First-principles data

CsGdZnTe3 [Cmcm, no. 63] was studied in GGA-PBE, where its maximum on-site magnetic moment equals 6.90 Bohr magnetons, its saturation magnetization equals 0.00 T and its energetic preference for ferromagnetism over the lowest-lying alternative ordering equals -5 meV per magnetic atom.

Within r²SCAN, PbMo2O6 [P4/mmm, no. 123] is found to have a maximum on-site magnetic moment of 0.06 Bohr magnetons, a saturation magnetization of 0.02 T and an absolute value of the spin polarization at EF of 11 %.

NpFeSi2 [P2_1/m, no. 11] was studied in r²SCAN, where its maximum on-site magnetic moment equals 3.50 Bohr magnetons, its saturation magnetization equals 0.00 T, its absolute value of the spin polarization at EF equals 0.0 % and its energetic preference for ferromagnetism over the lowest-lying alternative ordering equals -15.7 meV per magnetic atom.

FeNbI7 [Cm, no. 8] was studied in r²SCAN+U (remark: the magnetic order is undecided), where its maximum on-site magnetic moment equals 3.57 Bohr magnetons, its saturation magnetization equals 0.00 T and its energetic preference for ferromagnetism over the lowest-lying alternative ordering equals -1 meV per magnetic atom.

GdPd2Si [Pnma] was studied in r²SCAN, where its maximum on-site magnetic moment equals 7.08 Bohr magnetons, its saturation magnetization equals 1.18 T, its absolute value of the spin polarization at EF equals 23 % and its energetic preference for ferromagnetism over the lowest-lying alternative ordering equals 5 meV per magnetic atom.

Within r²SCAN+U, TlMnO3 [P-1] is found to have a maximum on-site magnetic moment of 3.42 Bohr magnetons, a saturation magnetization of 0.81 T, an absolute value of the spin polarization at EF of 73 % and an energetic preference for ferromagnetism over the lowest-lying alternative ordering of 10 meV per magnetic atom.

CsVBr3 [P6_3/mmc, no. 194] was studied in r²SCAN+rVV10, where its maximum on-site magnetic moment equals 2.49 Bohr magnetons, its saturation magnetization equals 0.00 T and its energetic preference for ferromagnetism over the lowest-lying alternative ordering equals -123 meV per magnetic atom. Measurements on it find an ordered moment of 1.87 μB (for V, neutron diffraction).

Within r²SCAN, CaFe2O2Se2 [P21/c] is found to have a maximum on-site magnetic moment of 3.29 Bohr magnetons, a saturation magnetization of 0.00 T and an energetic preference for ferromagnetism over the lowest-lying alternative ordering of -449 meV per magnetic atom.